Computed values

Within hybrid DFT (HSE06), InGaTe (P3m1, no. 156) is found to have a calculated band gap E$_g$ of 0.00 eV. LaTiPt2Al (I-4m2) was studied in DFT (r2SCAN), where its density equals 9.991 g cm⁻³, its ⟨d$_{NN}$⟩ equals 2.714 angstrom, its unit-cell parameter a equals 4.173 angstrom, its lattice parameter c equals 11.53 angstrom and its La-site bond length averaged over the 16 nearest neighbours equals 3.405 angstrom. Within DFT (LDA), InB4NAs4 (R3m) is found to have a cell volume per atom of 13.8 Å³/atom. Within DFT (r2SCAN), AuPd (I4$_1$/amd, no. 141) (lattice fixed to that of PtPd) is found to have a ρ$_{ab}$ (phonon-limited, 300 K) of 2.950 uOhm cm, a ρ$_c$ (phonon-limited, 300 K) of 3.525 uOhm cm, an EPC constant λ of 0.067 and an electron mean free path at 300 K of 52.73 nm. When unstrained AuPd (alloy, Fm-3m) is measured, the resistivity is 23.53 μΩ cm (293 K, recommended value from a critical evaluation of measurements). Cs2PtCl2Br2 (Pmm2) was studied in DFT (r2SCAN), where its calculated band gap E$_g$ equals 2.18 eV. Within PBEsol+D3(BJ)-ATM, cubic CsVF$_3$ is found to have a θ$_D$ from elastic constants of 378.4 K. Within DFT (r2SCAN), Cd$_2$Zn$_4$Se$_3$Te$_3$ (P3m1, no. 156) (remark: without LO-TO splitting) is found to have a highest Γ-point phonon frequency of 225 1/cm. Within RPA@PBEsol, TiRuNiAl (F-43m, no. 216) (remark: doubtful: it includes the strain energy of another functional's geometry) is found to have a ΔH$_f$ of -0.66 eV atom⁻¹. Cu$_2$ZnPbS$_2$Se$_2$ (Fmm2, no. 42) was studied in DFT (r2SCAN), where its DOS within ~0.2 eV of E$_F$ equals 0.279 states/eV per atom. Within AM05, PdNi$_2$Ge$_4$ (R-3m, no. 166) is found to have a calculated band gap E$_g$ of 0.00 eV. Ba$_2$Ag$_2$SeTeF$_2$ (P4mm, no. 99) (ε$_{biax}$ = -1.5% in the (100) plane) was studied in hybrid DFT (HSE06), where its cell volume per atom equals 23.5 Å³/atom. Within rVV10, CdGa$_2$SiO$_6$ (P-3m1, no. 164) is found to have a lowest q = 0 optical phonon frequency ν$_{opt}$ (minus sign if imaginary) of 42.03 1/cm.